With DFT (LDA), we obtain for TaAu3Al2 (P4/mmm) a density of states within about 0.2 eV of the Fermi level of 0.327 states/eV per atom.
With DFT (r2SCAN), we obtain for K2TlAsBr6 (R3) (on the lattice of K2TlAsCl6) a static permittivity of 15.6.
Calculations on calcium scandate (CaSc$_2$O$_4$) (Fd$\bar{3}$m, no. 227) with DFT-PBEsol yield a mean electron mass of 0.84 m_e.
With DFT (r2SCAN), we obtain for RuHfN$_2$ (Pmma, no. 51) a density of states within about 0.2 eV of the Fermi level of 0.421 states/eV per atom.
Calculations on Sn$_2$InPtBa (Imm2, no. 44) with DFT (r2SCAN) yield a density of states within about 0.2 eV of the Fermi level of 0.396 states/eV per atom.
Calculations on HfSnO4 (Pmn21) with PET-OMAD-S (machine-learned potential) yield a bulk modulus of 191 GPa.
Calculations on Y$_2$MgF$_8$ (C2/m, no. 12) (+3% uniaxial strain along [010]) with DFT (LDA) yield an energy relative to the unstrained cell of 6.564 meV/atom and a uniaxial stress, positive in tension of 5.662 GPa.
With hybrid DFT (HSE06), we obtain for YZnPO (R-3m) (+6.75% shear strain between [1-100] and [11-20]) a lowest optical phonon at the zone centre (negative if imaginary) of 87.99 cm⁻¹.
With DFT (r2SCAN), we obtain for La$_2$BaO$_4$ (Cmcm, no. 63) a lattice constant a of 3.632 Å, a lattice constant b of 12.04 Å, a lattice constant c of 11.79 Å, a density of 6.177 g/cm³ and a mean distance to the nearest neighbour of 2.443 Å.
With DFT (r2SCAN), we obtain for Zn$_2$PtTi$_3$ (P4mm, no. 99) an elastic constant C33 of 189.9 GPa, an elastic constant C44 of 104.2 GPa and a Poisson's ratio (Hill average) of 0.300.
Calculations on TaY$_3$S$_7$ (Cmcm, no. 63) with DFT-PBEsol yield an energy of formation of -1.68 eV/atom.
Calculations on Ca2Au (Cmce) with hybrid DFT (HSE06) (remark: without LO-TO splitting) yield a top optical phonon of 174 cm-1.
With DFT (r2SCAN), we obtain for FeMn$_2$CrSc$_2$ (C2/m, no. 12) (remark: doubtful) a mean distance from the Sc site to its 16 nearest neighbours of 3.061 Å.
Experimentally, BaRuO3 (R-3m) has a highest zone-centre phonon of 625 cm⁻¹ (9-layer polytype, single crystal, 300 K, Raman scattering). With DFT (r2SCAN), we obtain for 9R-barium ruthenate (remark: without LO-TO splitting) a top optical phonon of 645 cm-1.
With PET-OMat-S+D3(BJ) (machine-learned potential), we obtain for HfZnN$_2$ (P3m1, no. 156) (at 10 GPa) a volume of 11.4 Å³/atom.
With DFT-PBEsol, we obtain for Hf4ZnSnN2 (P-6m2) a volume of 15.8 Å³/atom.
Calculations on ZrTiHf$_2$N$_4$ (P2/m, no. 10) with optB86b-vdW yield a density of states within about 0.2 eV of the Fermi level of 0.371 states/eV per atom.
Calculations on tungsten trioxide (WO$_3$) (Im$\bar{3}$, no. 204) with DFT (r2SCAN) yield a lowest optical phonon at the zone centre (negative if imaginary) of -283.1 cm⁻¹.
Measurements on ZnCN2 (I-42d) find a volume of 13.16 Å³/atom (293 K, diffraction). With MS-B86bl, we obtain for ZnCN2 (C2/m) a volume of 11.0 Å³/atom.
With HISS, we obtain for ZnCo$_2$Si (Cmmm, no. 65) a density of states within about 0.4 eV of the Fermi level of 0.319 states/eV per atom.
With PET-OMat-S (machine-learned potential), we obtain for Ag$_2$Cu$_2$ScMg (Imm2, no. 44) an energy of formation of -0.15 eV/atom.
With DFT (r2SCAN), we obtain for MoV$_5$ (P$\bar{3}$m1, no. 164) (remark: without LO-TO splitting) a top optical phonon of 283 cm-1.
With DFT (r2SCAN), we obtain for Rb2SiP2 (Ibam) (on the lattice of K2SiP2) a static permittivity of 8.2.
Calculations on CdZn3SeTe3 (Amm2) (+0.5% biaxial strain in the (010) plane) with hybrid DFT (HSE06) yield a computed smallest direct gap of 1.754 eV.